At the GW (G₀W₀@PBE) level, Hf₂ZrS₆ in P3̄m1, No. 164 shows a computed bandgap energy of 1.78 eV.
When unstrained MgO (Fm-3m) is measured, the band gap is 7.8 eV. According to HSE06@PBE, wurtzite MgO (+0.8% uniaxial strain along [11-20]) has a computed bandgap energy of 5.02 eV.
At the DFT (LDA) level, HfTi₂N₂O in I4mm, No. 107 (-4.5% biaxial strain in the (001) plane) shows a computed bandgap energy of 0.00 eV.
According to DFT (r2SCAN), Nb₂CSi in R3̄m, No. 166 (at 5 GPa) has a computed bandgap energy of 0.00 eV.
Experiment gives unstrained Se (P3121) a band gap of 1.8 eV (0 K). At the HSE06@PBE level, t-Se (-2% uniaxial strain along [0001]) shows a computed bandgap energy of 1.21 eV.
Experimentally, SnTe (Fm-3m) has a band gap of 0.3 eV (0 K). According to DFT (LDA), SnTe in P6₃/mmc, No. 194 has a computed bandgap energy of 0.40 eV.
Measurements on CaS (Fm-3m) find a band gap of 4.43 eV (NaCl type, single crystal, 2 K, indirect, X conduction band to Γ valence band). At the DFT (PBE) level, B1 CaS shows a computed bandgap energy of 2.38 eV.
According to RPBE, cubic perovskite KMgF3 in Pm-3m (+3.6% biaxial strain in the (001) plane) has a computed bandgap energy of 6.95 eV.
In the lab, unstrained SiC (8H, P63mc) shows a band gap of 2.86 eV (indirect, exciton gap). According to HSE06@PBE, 8H-SiC (+1.6% biaxial strain in the (0001) plane) has a computed bandgap energy of 2.62 eV.
At the RPBE level, InGaSc₂N₄ in P3m1, No. 156 (P3m1 order with 30% unlike pairs) shows a computed bandgap energy of 1.43 eV.
At the GW (G₀W₀@PBEsol) level, TiPtSi in F4̄3m, No. 216 (-1% uniaxial strain along [001]) shows a computed bandgap energy of 1.23 eV.
At the HSE06@PBE level, Sn3GeSi2N8 in Pm (+2% uniaxial strain along [001], other dimensions held) shows a computed bandgap energy of 2.12 eV.